DFT results

compound & space group & system & functional & remark & result & measured \\
\hline
tetragonal Cu₄Ni₄Rh & No. 139 & (100) face, 7.6 Å thick layer & HSE06 & doubtful: it includes the strain energy of another functional's geometry & γ_surf 1.1 J/m^2 & - \\
hexagonal Sc₂TeSe & No. 194 & (112̄0) face, 7.8 Å thick layer & r2SCAN & - & density of states N(E) averaged over approximately EF ± 0.4 eV 0.778 states/eV per atom & - \\
monoclinic AcHO₂ & No. 4 & (100) face, 17.0 Å thick layer & HISS & doubtful: it includes the strain energy of another functional's geometry & γ_surf 0.5 J/m^2 & - \\
CrIr8 & I4/mmm & Zn substituting for Ir (next to 1 Cr and 11 Ir), 1 in 24 & r2SCAN & - & density of states N(E) averaged over approximately EF ± 0.4 eV 0.863 states/eV per atom & - \\
triclinic Nb₄Ta₂As₃P₃ & No. 1 & Zr_Nb (site 3 of 4), on 1 of 16 sublattice sites & BLYP & doubtful: it includes the strain energy of another functional's geometry & substitution energy E_sub -0.7 eV & - \\
orthorhombic WUC₂ & No. 62 & - & r2SCAN & - & length of lattice vector a 5.628 Å; b 3.224 Å; unit cell dimension c 11.02 Å & a = 5.614, b = 3.245, c = 10.964 Å (295 K, neutron powder diffraction, on the paper's own axes) \\
monoclinic CdClI & No. 11 & - & LDA & doubtful: it includes the strain energy of another functional's geometry & formation energy from the elements -1.0 eV atom⁻¹ & - \\
tetragonal Au₂MnMg & No. 123 & Ag_Mg, on 1 of 8 sublattice sites & PBEsol & - & density of states N(E) averaged over approximately EF ± 0.4 eV 0.424 states/eV per atom; spin polarization around the Fermi energy -29.71 %; total magnetic moment per cell 32.62 Bohr magnetons; largest atomic spin magnetic moment 3.963 Bohr magnetons & - \\